Crystal & Space group & System & Method & Remark & Result & experimental value \\
\hline
Ti2IrCo & R-3m & - & OFR2 & - & DOS near E$_F$ (about ±0.4 eV) 0.617 states/eV per atom; largest on-site spin moment 1.336 Bohr magnetons & - \\
AgNpCsS$_3$ & Cmcm & +2.4% biaxial strain in the (001) plane & HSE06 & doubtful & theoretical E$_{gap}$ 1.9 eV & - \\
ordered Ga$_{0.5}$Al$_{0.5}$As & P3m1 & on the lattice of GaAlP2 & LDA & - & theoretical E$_{gap}$ 1.1 eV & - \\
Cu$_3$CrLa$_2$P$_4$ & P-4m2 & - & TPSS & doubtful: the run may have ended in a false, metastable or unconverged electronic or spin state & DOS near E$_F$ (about ±0.2 eV) 0.675 states/eV per atom; largest on-site spin moment 0.061 Bohr magnetons & - \\
SnPdS$_4$ & P2/m & - & rev-vdW-DF2 & - & V/N 20 Å3/atom & - \\
Fe$_2$S$_3$ & C2/m & - & PBEsol+SOC & - & net magnetic moment μ 0.5 μB per atom & - \\
ordered SrCaSi$_{0.5}$Ge$_{0.5}$ & Imma & -3% biaxial strain in the (001) plane & r2SCAN & - & average electron effective mass 0.47 m_0 & - \\
In$_2$Co & Fddd & -0.75% uniaxial strain along [001] & r2SCAN & - & unit-cell edge length a 5.171 Å; b 9.497 Å; lattice constant c 17.56 Å; mass per unit volume 8.892 g/cc; average distance from each atom to its closest neighbor 2.652 Å; d$_{min}$(Co–first shell) 2.644 Å & In2Co (Fddd): a = 5.282, b = 9.402, c = 17.846 Å (diffraction, on the paper's own axes); unstrained In2Co (CuMg2 type, Fddd): density 8.68 g/cm³ \\
GdFeO3-type TiLaO$_3$ & - & +2.25% shear strain between [010] and [001] & r2SCAN & - & average distance from each atom to its closest neighbor 2.102 Å; d$_{min}$(La–first shell) 2.469 Å; maximum first-shell bond length around lanthanum 2.753 Å & - \\
A15 Cr3Pt & Pm-3n & - & MS0 & - & DOS near E$_F$ (about ±0.2 eV) 1.420 states/eV per atom & - \\
PbTe & P6$_3$/mmc & started as wurtzite & LDA & - & elastic constant C$_{11}$ 49.07 GPa; elastic constant C$_{12}$ 53.14 GPa; elastic constant C$_{13}$ 6.71 GPa; elastic constant C$_{33}$ 104.8 GPa; elastic constant C$_{44}$ 8.86 GPa; energy relative to the NiAs-type phase 129.7 meV/atom & - \\
ordered MgPbS$_{0.5}$Se$_{1.5}$ & P3m1 & - & r2SCAN & - & formation enthalpy -1.0 eV atom⁻¹ & - \\
In$_2$Zr$_5$N$_3$ & R-3m & - & PET-OMat-S (machine-learned potential) & - & bulk modulus K 136 GPa & - \\
Co4PdNi & Amm2 & - & SOGGA & doubtful: it includes the strain energy of another functional's geometry & formation enthalpy 0.1 eV atom⁻¹ & - \\
Mg$_2$SrAs$_2$O$_8$ & P-3 & - & MACE-MPA-0 (machine-learned potential) & - & bulk modulus K 65 GPa & - \\
MgSc4Ag2Zn & R-3m & - & PET-OMat-S (machine-learned potential) & - & V/N 21 Å3/atom & - \\